Computed values

CdI2 (space group R-3m, rhombohedral) by HSE06 hybrid DFT -> theoretical smallest direct gap 3.269 eV [measured: CdI2 (P63mc): smallest direct gap 3.8 eV (at an unstated temperature, by optical reflectivity, on a single crystal)]
BaMg2Sb2 (space group P-3m1) by HSE06@PBE -> theoretical smallest direct gap 2.064 eV
Ga3AlN4 (space group P3m1), +0.8% uniaxial strain along [0001] by PBE0@PBE -> theoretical smallest direct gap 4.241 eV [measured: Ga3AlN4 (alloy, P63mc): band gap 3.95 eV (film, 106 nm, 300 K, spectroscopic ellipsometry)]
Hf2TiO6 (space group P-3m1), on the lattice of Hf2ZrO6 by GW (G0W0@PBE) -> theoretical smallest direct gap 3.376 eV
Ca6Sb3Br2Cl (space group P31m) by PBE+D3(BJ) -> theoretical smallest direct gap 1.510 eV
In3GaSe3S (space group P3m1, trigonal), biaxially strained by +1.5% in the (0001) plane by PBE+D4 -> theoretical smallest direct gap 0.187 eV
CdZn5O6 (space group P3m1, trigonal), biaxially strained by -1.5% in the (0001) plane by HSE06@PBE -> theoretical smallest direct gap 1.688 eV
InGaSe2 (space group R3m, rhombohedral) by GW (G0W0@PBE) -> theoretical smallest direct gap 1.110 eV
Ta2Mo2O11 (space group R-3m) by DFT-LDA -> theoretical smallest direct gap 2.530 eV
Li2HfWO6 (space group R3, rhombohedral), under uniaxial strain of +3.6% in the [0001] direction, other dimensions fixed by HSE06@PBE -> theoretical smallest direct gap 4.804 eV
GaAlAs2 (space group Cm) by WC -> theoretical smallest direct gap 1.002 eV
SnGeSeTe (space group R3m, rhombohedral), biaxially strained by +1% in the (11-20) plane by PBE0@PBE -> theoretical smallest direct gap 1.135 eV
trigonal Se (space group P3221), -0.75% uniaxial strain along [11-20] by HSE06@PBE -> theoretical smallest direct gap 1.679 eV [measured: unstrained Se (P3221): smallest direct gap 1.95 eV (at an unstated temperature)]
Cd2HfGeO6 (space group R3, rhombohedral) by HSE06@PBE -> theoretical smallest direct gap 3.502 eV
Ge2Sb2Se5 (space group P-3m1, trigonal) by HSE06 hybrid DFT -> theoretical smallest direct gap 0.402 eV
ZnSnPSb (space group I212121), on the lattice of ZnSnPAs by r²SCANh -> theoretical smallest direct gap 0.801 eV
TaVO5 (space group P2/m, monoclinic) by GLLB-SC -> theoretical smallest direct gap 2.103 eV
α-quartz GeO2 (space group P3121) by HSE06@PBE -> theoretical smallest direct gap 5.354 eV [measured: band gap 6.6 eV (hexagonal, quartz type)]
WMo3Te8 (space group P-6m2, hexagonal), ε_[0001] = +2%, uniaxial by DFT-LDA -> theoretical smallest direct gap 0.959 eV
GeSi3O8 (space group P2/m), on the lattice of ZrSi3O8 by DFT-LDA -> theoretical smallest direct gap 2.847 eV
K2PtCl6 (space group Fm-3m, cubic), using the K2PtBr6 cell parameters by HSE06 hybrid DFT -> theoretical smallest direct gap 3.482 eV
In3Al4P3As4 (space group R3m, rhombohedral), ε_[0001] = +0.8%, uniaxial by DFT-LDA -> theoretical smallest direct gap 0.665 eV
GaAlO3 (space group R3m, rhombohedral) by r2SCAN meta-GGA -> theoretical smallest direct gap 3.470 eV [measured: GaAlO3 (alloy, R-3c): band gap 6.45 eV (film, XPS energy-loss onset)]
BaMnSbBi (space group I4/mmm, tetragonal) by DFT (PBE) (remark: doubtful: the gap is so narrow that the bands may be crossed or inverted) -> theoretical smallest direct gap 0.222 eV